Benchmark for Eu2Cu(SO4)2(TeO3)2 (P-1)

Volume. Measurements give 13.73 Å³/atom (298 K, diffraction). Calculations give 13.76 Å³/atom with r²SCAN and 13.8 Å³/atom with r2SCAN+U.